Compound & Symmetry & Case & Method & Remark & Result & measured \\
\hline
MgSnN$_{2}$ (magnesium tin nitride) & No. 156 & - & PBE & - & density 4.916 g/cm³; mean distance to the nearest neighbour 2.065 Å; lattice constant a 3.453 Å; lattice constant c 5.596 Å; mean distance from the Sn site to its first shell of neighbours 2.012 Å & - \\
MnBi2Se4 & - & sheet & r²SCAN & - & net moment 0.71 μB/atom & - \\
ordered Ga$_{0.8}$Al$_{0.2}$P & No. 82 & - & PET-MAD-S 1.6+D3(BJ) (machine-learned potential) & without LO-TO splitting & top optical phonon 433 cm-1 & - \\
Pb2FeNbO6 & P4/mmm & +0.8% biaxial strain in the (001) plane & PBEsol & - & net moment 0.34 μB/atom & - \\
La$_{2}$HfN$_{2}$O$_{2}$ & No. 187 & - & MACE-MPA-0 (machine-learned potential) & - & elastic constant C11 201.8 GPa; elastic constant C12 158.5 GPa; elastic constant C13 67.74 GPa; elastic constant C33 277.3 GPa; elastic constant C44 -314.9 GPa & - \\
SrTiO$_{3}$ (strontium titanium trioxide) & No. 99 & in the BaTiO$_{3}$ lattice & HSEsol & - & computed smallest direct gap 3.924 eV & unstrained SrTiO3 (cubic perovskite, Pm-3m): smallest direct gap 3.77 eV (single crystal, 300 K, spectroscopic ellipsometry) \\
Li2Pt & P6/mmm & - & PBEsol & - & computed band gap 0.00 eV & - \\
Ni$_{2}$CoPd & No. 187 & - & EAM (force field) & - & bulk modulus 152 GPa & - \\